DFT results

Ti₂PbN [R3̄m, rhombohedral] was studied in r2SCAN+rVV10, where its V/N equals 15.1 Å³ per atom.

PdNiAuIn2 [P3m1] was studied in MACE-MPA-0 (machine-learned potential), where its V/N equals 18.9 Å³ per atom.

Within r2SCAN, Cu3BiSe4 [Pmn21] is found to have a V/N of 23.3 Å³ per atom.

Within PET-MAD-S 1.6 (machine-learned potential), Pd2AuCu2 [C2/m] is found to have a V/N of 14.2 Å³ per atom.

Within SevenNet-l3i5 (machine-learned potential), ordered Zr₀.₅Ti₀.₅Pd [P4/mmm, tetragonal] is found to have a V/N of 17.5 Å³ per atom.

K₂SiP₂ [Ibam, orthorhombic] was studied in MACE-MPA-0+D3(BJ) (machine-learned potential), where its V/N equals 26.1 Å³ per atom.

Within PBEsol, Sc2SnSe [R-3m] is found to have a V/N of 21.7 Å³ per atom.

Within SG4, silica (SiO₂) [P6₂22, hexagonal] is found to have a V/N of 13.8 Å³ per atom. In the lab, it shows a volume of 13.23 Å³/atom (diffraction).

ordered Zr₅Zn₀.₅Cd₀.₅Pb₃ [P3̄1m, trigonal] was studied in PBEsol, where its V/N equals 21.6 Å³ per atom.

Within r2SCAN, L10 VRh is found to have a V/N of 13.4 Å³ per atom. In experiments on it, the volume is 13.58 Å³/atom (diffraction).

Within PBEsol, Mg3Rh2Zn4 [C2/m] is found to have a V/N of 14.7 Å³ per atom.

TaMn₃Cr₂ [Cmmm, orthorhombic] was studied in PET-OMat-S (machine-learned potential), where its V/N equals 12.3 Å³ per atom.

ordered Si₀.₅Ge₀.₅O₂ [C2, monoclinic] was studied in rigid-ion Morse (force field), where its V/N equals 13.4 Å³ per atom.

MnFeAu₈Zn₆ [I4/mmm, tetragonal] was studied in PBEsol, where its V/N equals 15.2 Å³ per atom.

Within PET-OMat-S (machine-learned potential), rock-salt yttrium monosulfide [Fm3̄m, cubic] is found to have a V/N of 21.1 Å³ per atom. In experiments on YS (Fm-3m), the volume is 20.65 Å³/atom (diffraction).

Zr2IrPtGaAl [Amm2] was studied in PBEsol (remark: doubtful: it relaxed to a cell whose proportions differ from the given one's by over 8%), where its V/N equals 16.6 Å³ per atom.